Calculated properties

LiPt<sub>5</sub> (P4/mmm)
functional: HSE06
mean atomic volume: 14.5 A^3/atom

HfZrSe<sub>2</sub>Te<sub>2</sub> (P2/m), +1.5% uniaxial deformation along [100]
functional: HISS
calculated bandgap energy: 0.20 eV

NaLiRu2Se6 (C2)
functional: r2SCAN
average first-shell bond length around the Se site: 2.573 Å

Cs2ZnCdAs2 (P-4m2)
functional: SCAN
mean atomic volume: 30.1 A^3/atom

cubic perovskite FeBaO<sub>3</sub>, +1.2% uniaxial deformation along [111]
functional: PET-OMat-S (machine-learned potential)
E<sub>strain</sub>: 1.204 meV per atom
σ<sub>uniaxial</sub> (tensile > 0): 2.442 GPa

HgSn<sub>2</sub>MgTe<sub>4</sub> (P2/m)
functional: PBEsol
mean atomic volume: 28.8 A^3/atom

In<sub>2</sub>PSb (Pmc2<sub>1</sub>)
functional: PBEsol
calculated bandgap energy: 0.00 eV

RhKCl<sub>6</sub> (R-3)
functional: PBEsol
remark: doubtful: a missing or small moment may come from starting with too little spin, or none
DOS within ~0.2 eV of E<sub>F</sub>: 0.982 states/eV per atom

tantalum pentoxide (C2/m)
functional: TPSS
mean atomic volume: 18.6 A^3/atom
measured: Ta2O5 (Pmmm): volume = 12.73 Å³/atom (diffraction)

Ga<sub>5</sub>Al<sub>3</sub>Ca<sub>2</sub> (Amm2), (010) in-plane biaxial strain of +1%
functional: r2SCAN
DOS within ~0.2 eV of E<sub>F</sub>: 0.208 states/eV per atom
E<sub>strain</sub>: 1.416 meV per atom
average of the two in-plane principal stresses (tension taken as positive): 1.160 GPa

Sn<sub>2</sub>CdPbS<sub>4</sub> (I4/mmm)
functional: r2SCAN
calculated bandgap energy: 0.00 eV

FeCaSrBaO<sub>6</sub> (F-43m)
functional: LDA
calculated bandgap energy: 0.00 eV

AlIrZrMg (F-43m)
functional: WC
VRH shear modulus G: 63.14 GPa
Hill Young's modulus E<sub>H</sub>: 165.9 GPa
elastic stiffness c11: 190.7 GPa
elastic stiffness c12: 127.6 GPa
elastic stiffness c44: 100.2 GPa

Si3Ge5 (P-43m)
functional: GFN1-xTB (tight binding)
mean atomic volume: 23.4 A^3/atom

KAg2PCl6 (R3)
functional: r2SCAN
hole effective mass (harmonic mean over directions): 2.357 mₑ

Mo10B4AsP (I422)
functional: r2SCAN
mean atomic volume: 12.6 A^3/atom

ditantalum silicide (I4/mcm), +2.4% uniaxial deformation along [110], cell otherwise fixed
functional: PBEsol
DOS within ~0.2 eV of E<sub>F</sub>: 0.561 states/eV per atom
E<sub>strain</sub>: 10.57 meV per atom
σ<sub>uniaxial</sub> (tensile > 0): 8.739 GPa

CdHg<sub>4</sub>S<sub>3</sub>Se<sub>2</sub> (R3m), in the Pb<sub>4</sub>CdS<sub>3</sub>Se<sub>2</sub> lattice
functional: r2SCAN
average nearest-neighbor distance ⟨d<sub>NN</sub>⟩: 2.510 Å
average Hg-site bond length (6 nearest neighbors): 3.120 Å

cubic potassium hexachlorostannate (Fm-3m)
functional: PBEsol
mean atomic volume: 27.1 A^3/atom
measured: volume = 27.64 Å³/atom (diffraction)

CuY (Cmcm)
functional: PBEsol
calculated bandgap energy: 0.00 eV
measured: CuY (B2 (CsCl type), Pm-3m): band gap = 0 eV (a metal, no gap)

Cu<sub>2</sub>YMg (P6<sub>3</sub>/mmc), at 10 GPa
functional: r2SCAN
volumetric strain: -10.03 %

InGaAl8As4P6 (Pm), -1.5% biaxial strain in the (001) plane
functional: PBEsol
calculated bandgap energy: 1.13 eV

rhombohedral Bi2Te3 (R-3m), +2.4% uniaxial strain along [0001], other dimensions held
functional: rVV10
conduction-band effective mass: 0.09 mₑ
measured: unstrained Bi2Te3 (tetradymite, R-3m): electron mass = 0.58 m_e (density-of-states)

MoCa<sub>2</sub>O<sub>5</sub> (C2), (001) in-plane biaxial strain of -2.25%
functional: r2SCAN
mean atomic volume: 14.7 A^3/atom